ordered AlAs$_{0.25}$P$_{0.5}$Sb$_{0.25}$ (space group Cm); GFN1-xTB (tight binding); Hill-averaged shear modulus G$_{H}$: 18.58 GPa; VRH Young's modulus: 50.89 GPa; highest Gamma-point phonon wavenumber of the calculated cell: 426.4 cm^-1; mixing energy relative to Al$_{4}$As$_{3}$Sb and Al$_{4}$P$_{3}$Sb in the Cm structure: -13.43 meV per atom
L12 TaCo$_{3}$(1 1 1) slab (space group Pm-3m), t$_{film}$ = 6.2 Å; EAM (force field); surface energy per unit area: 2.08 J/m²
RuNiSi$_{4}$(1 0 1) slab (space group P4/mmm), t$_{film}$ = 9.5 Å; MACE-MPA-0 (machine-learned potential); surface energy per unit area: 1.15 J/m²
MgZn$_{2}$O$_{3}$(11-20) slab (space group P3m1), t$_{film}$ = 6.4 Å; rigid-ion Morse (force field); surface energy per unit area: 1.28 J/m²
Al$_{4}$Ga$_{2}$Se$_{5}$S, 2D form; PET-MAD-S 1.6+D3(BJ) (machine-learned potential) (remark: doubtful: the cell and its end members may not have kept one structure); E$_{mix}$ (reference: Al$_{6}$Se$_{5}$S and Ga$_{6}$Se$_{5}$S sheets of the same type): -10.87 meV per atom
Sc$_{2}$Ge$_{2}$S$_{5}$ (space group P-3m1), 2D form, 2-layer; HSE03; calculated band gap E$_{g}$: 1.29 eV
cubic BAs(1 1 0) slab (space group F-43m), t$_{film}$ = 5.1 Å; PBEsol+D3 (remark: doubtful: it includes the strain energy of another functional's geometry); surface energy per unit area: 1.98 J/m²
ordered Sn$_{0.2}$Si$_{0.8}$C (space group I-4m2); GFN1-xTB (tight binding); atomic volume: 11.7 Å3/atom
Al$_{2}$B$_{4}$PN$_{5}$ (space group C222); HSE06@PBE; calculated widest band gap in the vicinity of the Fermi level: 3.143 eV; calculated energy gap between occupied and unoccupied states: 3.143 eV
β-MnO2 (space group P42/mnm), (100) surface, 8.9 Å film; PW91 (remark: not the ground state); work function φ: 6.76 eV; vs lab value: MnO2 (β, P42/mnm): work function 5.38 eV (pyrolytic, n-type, high vacuum after heat treatment)
bcc Ag; PBE+D3(BJ); atomic volume: 17.0 Å3/atom; vs lab value: Ag (Fm-3m): volume 16.87 Å³/atom (diffraction)
ZrPtS$_{4}$ (space group P3m1), niobium-for-zirconium substitution, 1 of 4 replaced; PET-OMat-S+D3(BJ) (machine-learned potential); substitution energy: 1.91 eV
InGaS2, sheet; r2SCAN; VBM depth below vacuum: 6.56 eV
Li3As (space group Pm-3m), (111) surface, 4.5 Å film; PBEsol; VBM depth below vacuum: 4.15 eV
SnSi2Ge3 (space group P3m1), Bi substituting for Si (site 2 of 2), 1 in 8; PBE; substitution energy: 0.78 eV
Rb$_{3}$Bi (space group P6$_{3}$/mmc); revPBE+D3(BJ) (remark: doubtful); density of electronic states g(E) within roughly 0.2 eV on either side of the Fermi level: 0.073 states/eV per atom
AgHf2Sb3 (space group P-4m2); PBEsol; lattice parameter along the a axis: 3.953 Å; lattice parameter c: 8.475 Å
LiI (space group Fm-3m); PBEsol; mean electronic dielectric constant ε$_{∞}$: 4.343; polarization-averaged long-wavelength refractive index: 2.084; Δn (n$_{e}$ − n$_{o}$): 0.000; vs lab value: electronic permittivity 3.89 (low temperature), refractive index 1.96 (at 470 nm, Eu-activated)
ordered NiGe$_{0.5}$Si$_{0.5}$(0 1 0) slab (space group P2$_{1}$/m), t$_{film}$ = 5.1 Å; PBE; density of electronic states g(E) within roughly 0.2 eV on either side of the Fermi level: 0.505 states/eV per atom
MoFe$_{3}$ (space group P6$_{3}$/mmc); EAM (force field); atomic volume: 12.6 Å3/atom
InGaAlSbAs$_{2}$ (space group C2); PBEsol; ΔH$_{f}$: -0.22 eV per atom
hexagonal WC (space group P-6m2), neutral oxygen interstitial, 36 atoms per supercell; SCAN (remark: doubtful: the average over energy may be far from the value at the Fermi level itself, and can even change the other way); density of electronic states g(E) within roughly 0.4 eV on either side of the Fermi level: 0.154 states/eV per atom
alpha-quartz GeO$_{2}$(0001) slab (space group P3$_{1}$21), t$_{film}$ = 11.2 Å; PBE; VBM depth below vacuum: 8.23 eV
ferroelectric NaNO$_{2}$; PBE0@PBE; calculated E$_{g}$ (direct): 5.343 eV; vs lab value: optical gap 3.14 eV (293 K)
In$_{3}$Al$_{2}$GaN$_{6}$ (space group Cm), arsenic-for-nitrogen substitution (site 4 of 4), 1 of 24 replaced; HSE06; calculated widest band gap in the vicinity of the Fermi level: 1.010 eV; calculated energy gap between occupied and unoccupied states: 1.010 eV
SnSSe (space group Cm), sheet, 2 layers; HSE06; calculated E$_{g}$ (direct): 1.517 eV
InSbTeSe$_{2}$, 2D form; HSE06 (remark: doubtful); VBM depth below vacuum: 5.89 eV
CsCl, (110)-oriented film, thickness ≈ 8 Å, Rb substituted for the outermost Cs; LDA; VBM depth below vacuum: 5.83 eV
LiAgBa$_{2}$F$_{6}$ (space group Fm-3m); r2SCAN; electron band mass: 0.52 m₀
Mo$_{2}$WSn$_{6}$ (space group C222); mBJ; hole conductivity effective mass (directional harmonic mean): 0.669 m₀
SnGeS2Se2 (space group C2/m); HSE06@PBE; calculated E$_{g}$ (direct): 1.143 eV
MgZn5S3Te3 (space group P31m); r2SCAN; electron band mass: 0.18 m₀